Simulation summary

Task: estimate the GFN1-xTB (tight binding) result for GaAl2BP4 (Pm) ((001)-plane biaxial strain: +2%).
Answer: volume 19.6 Å³ per atom

Task: estimate the MACE-MPA-0 (machine-learned potential) result for MgAl2ZrO6 (Imm2).
Answer: volume 9.8 Å³ per atom

Q: What does optB88-vdW give for CaPbTe2 (P4/mmm) ((001)-plane biaxial strain: +1.6%)?
A: The volume is 35.5 Å³ per atom.

Task: estimate the DFT (PBEsol) result for GaAlSb2 (Cm).
Answer: volume 28.8 Å³ per atom

Q: What does PET-OMat-S (machine-learned potential) give for Ta (Im-3m) ((110)-plane biaxial strain: +1.5%)?
A: The volume is 18.4 Å³ per atom.
Experiment gives unstrained Ta (Im-3m) a volume of 18.06 Å³/atom (diffraction).

Q: What does DFT (PBEsol) give for Mg2ZnO3 (C2/m) (-1% biaxial strain in the (001) plane)?
A: The volume is 9.4 Å³ per atom.

Task: estimate the DFT (PBEsol) result for TaNbAl6 (P-6m2).
Answer: volume 15.8 Å³ per atom

Q: What does MACE-MPA-0 (machine-learned potential) give for YIn2GaP4 (Pmm2)?
A: The volume is 20.8 Å³ per atom.

Task: estimate the EAM (force field) result for Cu2Al3 (Immm) (+0.8% uniaxial strain along [100]).
Answer: volume 13.3 Å³ per atom

Task: estimate the GFN1-xTB (tight binding) result for In2GaAl2P5 (R3m) (+2.4% [1-100] uniaxial strain).
Answer: volume 23.6 Å³ per atom

Q: What does DFT (PBE) give for GaAl6PAs6 (Imm2)?
A: The volume is 23.2 Å³ per atom.

Q: What does MACE-MPA-0+D3(BJ) (machine-learned potential) give for BaCuF4 (Cmc21) ((001)-plane biaxial strain: +1.5%)?
A: The volume is 15.2 Å³ per atom.
Measurements on unstrained BaCuF4 (Cmc21) find a volume of 14.46 Å³/atom (diffraction).

Task: estimate the DFT (PBE) result for Y2CrMnO6 (P-6m2).
Answer: volume 12.7 Å³ per atom

Q: What does r2SCAN meta-GGA give for Al3GaH12 (R-3m)?
A: The volume is 11.5 Å³ per atom.

Q: What does DFT (PBEsol) give for KCoF3 (P4/mmm) (-1% [100] uniaxial strain)?
A: The volume is 13.0 Å³ per atom.
Measurements on unstrained KCoF3 (Pm-3m) find a volume of 13.49 Å³/atom (diffraction).

Q: What does PET-OMat-S (machine-learned potential) give for PbZnSeTe (R3m)?
A: The volume is 29.2 Å³ per atom.